Simulation summary

At the PBEsol+D3(BJ) level, GaAlP2 (space group P-4m2) shows a heat of formation of -0.4 eV/atom. According to LC-ωPBE, BeZn3S4 (space group P-43m) (remark: doubtful: it includes the strain energy of another functional's geometry) has an enthalpy of mixing ΔH_mix from the F-43m end members ZnS and BeS of 20.38 meV atom⁻¹. According to hybrid DFT (HSE06), LaTaAsO (space group P4/nmm) (remark: without LO-TO splitting) has a highest optical phonon frequency at Γ of 451 1/cm. According to BEEF-vdW, V2Nb2CN3 (space group Amm2) (remark: doubtful: it includes the strain energy of another functional's geometry) has a heat of formation of -0.8 eV/atom. At the MACE-MPA-0 (machine-learned potential) level, AgCu3Al4 (space group Cmmm) shows a bulk modulus B of 105 GPa. At the PBEsol+D3(BJ) level, InAl4N2As3 (space group R3m) (remark: doubtful: it includes the strain energy of another functional's geometry) shows a heat of formation of -0.3 eV/atom. According to DFT (PBEsol), Nb3Al5 (space group Pmmm) has an elastic Debye temperature θ_D of 488.1 K. According to MACE-MPA-0 (machine-learned potential), ZrRu3C (space group Pm-3m) has a lowest zone-centre optic mode frequency (negative when imaginary) of 99.23 1/cm. At the PET-MAD-S 1.6+D3(BJ) (machine-learned potential) level, KMg4Bi3 (space group P4/mmm) shows an elastic stiffness c44 of 6.18 GPa and a Hill-averaged Poisson ratio of 0.269. At the DFT (PBEsol) level, Ba2ZrS2Te2 (space group I4/mmm) shows a G_Hill of 25.32 GPa, a Young's modulus (Voigt–Reuss–Hill average) of 65.00 GPa, an elastic stiffness c11 of 115.9 GPa, an elastic stiffness c12 of 36.58 GPa, an elastic stiffness c13 of 18.03 GPa and an elastic stiffness c33 of 83.64 GPa. At the DFT (r2SCAN) level, Cu3Au-type VIr3 (under 3 GPa) (remark: without LO-TO splitting) shows a highest optical phonon frequency at Γ of 187 1/cm. At the DFT (PBEsol) level, Ag2CdSiSe4 (space group I-42m) (uniaxial [001] strain of -0.5%) shows a mean atomic volume of 25 A^3/atom. At the optB88-vdW level, LaRhPt (space group Imma) shows a mean atomic volume of 20 A^3/atom. According to hybrid DFT (HSE06), LaZn3Al (space group I4mm) has a lowest zone-centre optic mode frequency (negative when imaginary) of 73.28 1/cm. At the DFT (LDA) level, CdGeTeO6 (space group P312) shows a CBM effective mass of 0.27 mₑ. Experimentally, Zn2P2O7 (C2/c) has a volume of 10.96 Å³/atom (diffraction). According to DFT (PBEsol), β-Zn2P2O7 (space group C2/m) has a mean atomic volume of 11 A^3/atom. At the DFT (r2SCAN) level, Mg3NSb (space group Pm-3m) shows a mean atomic volume of 16 A^3/atom. At the HSE06+BSE level, MgNb2O6 (space group C2/m) (on the lattice of MgV2O6) shows a binding energy E_bind of the lowest momentum-direct exciton of 1.725 eV, a photon energy of the first optically allowed exciton resonance of 4.018 eV and a real part of the complex refractive index at 589 nm with excitonic effects of 2.013. According to DFT (PBEsol), Zr3FeZn2 (space group P4/mmm) has a bulk modulus B of 127 GPa. At the AM05 level, TaMo5 (space group Cmmm) shows a density of states within about 0.2 eV of the Fermi energy of 0.502 states/eV per atom. At the N12 level, Ti8Al2BiSb (space group P-1) shows a mean atomic volume of 17 A^3/atom. At the vdW-DF-cx level, HfZrPtTeS5 (space group Cm) (remark: doubtful: it includes the strain energy of another functional's geometry) shows a heat of formation of -1.1 eV/atom. According to hybrid DFT (HSE06), NbFePt2 (space group P4/mmm) has a bulk modulus B of 218 GPa. According to DFT (PBEsol), Ti6Mo3WAl2 (space group I4mm) has a bulk modulus B of 156 GPa.